Computed values

compound & space group & case & functional & remark & result & observed \\
\hline
O$_4$VW & Cmmm & - & PBE & - & lattice constant a 6.645 Å; lattice constant b 6.853 Å; lattice constant c 2.862 Å; density 7.614 g/cm³; mean distance to the nearest neighbour 1.967 Å; shortest distance from O to its first shell of neighbours 1.942 Å & - \\
GaIn$_2$Sb$_3$ & I$\bar{4}$m2 & - & PBEsol+D3 & - & formation energy -0.08 eV per atom & - \\
AuNi$_2$Sn & Fm$\bar{3}$m & - & PBE & - & density of states within about 0.2 eV of the Fermi level 0.522 states/eV per atom; mean Fermi velocity 6.756 10⁵ m/s & - \\
BaCaSb$_4$ & Pm & (001)-plane biaxial strain: +1.6% & PBEsol & - & energy relative to the unstrained cell 2.825 meV/atom; mean in-plane stress, positive in tension 0.907 GPa & - \\
C$_2$HfSi & P6$_3$mc & (0001)-plane biaxial strain: +0.8% & mBJ & doubtful: the k-points may have missed a band edge, or a crossing of bands & electron effective mass 0.71 electron masses & - \\
Ba$_2$O$_6$SnTi & P4/mmm & (110)-plane biaxial strain: -2% & rigid-ion Morse (force field) & - & volume 13.1 Å³ per atom & - \\
Ge$_3$Si & P$\bar{4}$m2 & (100)-plane biaxial strain: -2% & GW (G₀W₀@PBE) & doubtful: the step to a band edge, which was taken from another method's bands, may not hold here & computed band gap 0.52 eV & - \\
GeSi & P6$_3$/mmc & - & LDA & - & density of states within about 0.2 eV of the Fermi level 0.356 states/eV per atom; mean Fermi velocity 11.21 10⁵ m/s; shear modulus (Hill average) 31.92 GPa; Young's modulus (Hill average) 85.03 GPa; energy relative to the Imm2 structure 337.1 meV/atom; Poisson's ratio (Hill average) 0.332 & - \\
wurtzite InN & P63mc & - & PBEsol & without LO-TO splitting & highest zone-center phonon 562 cm⁻¹ & InN (F-43m): highest zone-centre phonon = 457 cm⁻¹ (film, Raman scattering) \\
Ba$_4$HfO$_6$ & R$\bar{3}$c & [0001] axis strained uniaxially by +1% & PBEsol & - & volume 18.0 Å³ per atom & - \\
AgAl & R$\bar{3}$m & - & PBEsol & - & volume 16.2 Å³ per atom & - \\
TaNbS2Te2 & P3m1 & - & rev-vdW-DF2 & - & density of states within about 0.2 eV of the Fermi level 1.070 states/eV per atom & - \\
CHfSiSn & P3m1 & - & rev-vdW-DF2 & - & computed band gap 0.00 eV & - \\
Sb & - & freestanding sheet & LDA & - & mean in-plane Young's modulus of the sheet 35.91 N/m & - \\
AlPO4 & P21 & - & HSE06@PBE & - & computed smallest direct gap 7.278 eV & - \\
Li2Ag & P6/mmm & on the lattice of Li2Pd & PBE & - & lowest optical phonon at the zone centre (negative if imaginary) -93.26 cm⁻¹ & - \\